trigonal ordered Hg0.5Zn0.5Te (space group P3m1) / Stillinger-Weber (force field) (remark: without LO-TO splitting) / highest phonon wavenumber at q = 0 (without LO–TO splitting): 266 cm⁻¹
SnGeSb4Se8, free-standing 2D crystal / GGA-PBE (remark: doubtful) / electron work function: 5.58 eV
KLaSn2O6 (space group Amm2), +2% biaxial strain in the (010) plane / HSE06@PBE / calculated E_gap: 2.38 eV
monoclinic MnFe5Co (space group Cm), +0.5% (100) biaxial strain / GGA-PBE / net magnetization: 2.15 μB/atom
orthorhombic HfPtSi2 (space group Pmn2_1), +1.5% (100) biaxial strain / PET-OMat-S (machine-learned potential) / atomic volume: 15.9 Å³/atom
tetragonal CuBiOTe (space group P4/nmm) / GGA-PBEsol / density of states within about 0.2 eV of the Fermi energy: 0.081 states/eV per atom
AuIn2Sn2Sb (space group R3m) / r²SCAN / formation energy per atom: -0.02 eV/atom
orthorhombic ordered Si0.5Ge0.5 (space group Pmm2), +1.5% (001) biaxial strain / r²SCAN (remark: without LO-TO splitting) / highest phonon wavenumber at q = 0 (without LO–TO splitting): 469 cm⁻¹ [lab value: Si0.5Ge0.5 (diamond-type random alloy, Fd-3m): highest zone-centre phonon 490 cm⁻¹ (film, 300 K, Raman scattering)]
anti-Th3P4-type La4Bi3 / DFT-LDA / density ρ: 8.736 g/cm3 / average nearest-neighbour interatomic distance: 3.230 angstrom / lattice parameter a: 9.652 angstrom / average distance from the La site to its 9 nearest neighbors: 3.463 angstrom
monoclinic cesium strontium chloride (space group Cm), uniaxial [100] strain of +1.5% / PET-OMAD-S+D3(BJ) (machine-learned potential) (remark: doubtful) / strain energy per atom: 0.517 meV atom⁻¹ / longitudinal stress in uniaxial tension (+) or compression (−): 0.283 GPa
WMoTeSe3 (space group P1), -1% uniaxial strain along [001] / optB88-vdW / calculated smallest direct gap: 1.089 eV
wurtzite indium antimonide (space group P6_3mc), -2% (0001) biaxial strain / r²SCAN / strain energy per atom: 8.851 meV atom⁻¹ / average in-plane stress (tensile positive): -2.085 GPa
hexagonal ordered Ta0.5Nb0.5N (space group P-6m2) / GGA-PBE / density of states within about 0.2 eV of the Fermi energy: 0.194 states/eV per atom / Fermi-surface average of v_F: 4.283 10⁵ m/s
WMo2VTe8 (space group Pm) / PBE+D3(BJ) / atomic volume: 23.9 Å³/atom
ScAgSTe (space group Pmm2) / r²SCAN / formation energy per atom: -1.06 eV/atom
orthorhombic Sn7ZnO8 (space group Pmm2) / r²SCAN / calculated E_gap: 0.83 eV
tetragonal ordered Sn0.5Ge0.25Si0.25 (space group P-4m2), at 4.5 GPa / DFT-LDA / minimum optical phonon frequency ω_min at the Γ point (imaginary modes negative): 52.49 cm⁻¹
tetragonal Ca2ZrTiO6 (space group P4/mmm) / SevenNet-l3i5 (machine-learned potential) / compression modulus: 167 GPa
monoclinic CdSbS2Br (space group C2/m), uniaxial [100] strain of -1.5% / r²SCAN / strain energy per atom: 0.760 meV atom⁻¹ / longitudinal stress in uniaxial tension (+) or compression (−): -0.644 GPa
monoclinic PdNiGaAg (space group Cm) / SevenNet-l3i5 (machine-learned potential) / compression modulus: 130 GPa
tetragonal strontium chloride (space group P4_2/mnm) / HSE06@PBE / calculated smallest direct gap: 6.556 eV [lab value: SrCl2 (Fm-3m): band gap 7.5 eV]
rhombohedral Os2CdZn4Ga (space group R-3m), at 16 GPa / DFT-LDA / density of states within about 0.2 eV of the Fermi energy: 0.331 states/eV per atom
ordered AlTe0.5Se0.5, free-standing 2D crystal, same cell size and shape as Ga2TeSe / HSE (remark: doubtful) / electron affinity χ: 3.44 eV
InGa2PBi2 (space group I-4m2) / PET-MAD-S 1.6 (machine-learned potential) / formation energy per atom: -0.07 eV/atom